Formula	Space group	Case	Method	Remark	top zone-centre optical mode [cm-1]	experiment
FeCo	Pm-3m	-	DFT (PBE)	without LO-TO splitting	263	-
AlB2-type ScB2	P6/mmm	-1% uniaxial strain along [11-20]	DFT (PBEsol)	without LO-TO splitting	795	-
W2GeSi3	Cmmm, orthorhombic	-3% uniaxial strain along [100]	DFT (PBEsol)	without LO-TO splitting	444	-
CoNiF4	Cmmm	-	DFT (PBE)	doubtful: the run may have ended in a false, metastable or unconverged electronic or spin state; without LO-TO splitting	451	-
titanium orthosilicate	Cmmm, orthorhombic	+1.6% biaxial strain in the (001) plane, other dimensions held	DFT (PBE)	without LO-TO splitting	790	-
cubic gallium antimonide	-	+3% biaxial strain in the (001) plane	DFT (PBE)	without LO-TO splitting	206	GaSb (F-43m): highest zone-centre phonon = 226 cm⁻¹ (by Raman scattering, on a bulk sample)
Ge2CSe6	C222, orthorhombic	-	MACE-MPA-0 (machine-learned potential)	doubtful: it relaxed to a cell whose proportions differ from the given one's by over 8%; without LO-TO splitting	398	-
wurtzite aluminum arsenide	P63mc, hexagonal	on the lattice of GaAs	DFT (PBEsol)	without LO-TO splitting	356	unstrained AlAs (zinc blende, F-43m): highest zone-centre phonon = 363 cm⁻¹ (Raman)
TaWN2	Pmm2, orthorhombic	+1% biaxial strain in the (010) plane	DFT (PBEsol)	without LO-TO splitting	586	-
Bi2PbSnO6	Pmm2, orthorhombic	-	SevenNet-l3i5 (machine-learned potential)	without LO-TO splitting	594	-
AlBNAs	P-6m2, hexagonal	-	r2SCAN+D3(BJ)	without LO-TO splitting	974	-
Al4P2AsSb	P-42m, tetragonal	-2.4% uniaxial strain along [110]	MACE-MPA-0 (machine-learned potential)	without LO-TO splitting	383	-
KPb2PCl2	P-6m2, hexagonal	at 6 GPa	DFT (PBEsol)	without LO-TO splitting	272	-
Re2AlB2	Cmmm, orthorhombic	-	PET-OMat-S (machine-learned potential)	without LO-TO splitting	739	-
ZnTe	F-43m	+2% biaxial strain in the (111) plane, other dimensions held	DFT (PBE)	without LO-TO splitting	161	unstrained ZnTe (F-43m): highest zone-centre phonon = 176.8 cm⁻¹ (inelastic neutron scattering at room temperature)
zirconium titanate	I-4m2, tetragonal	-1% biaxial strain in the (001) plane	MACE-MPA-0+D3(BJ) (machine-learned potential)	without LO-TO splitting	639	unstrained ZrTiO4 (alloy, Pbcn): highest zone-centre phonon = 799 cm⁻¹ (Raman spectroscopy)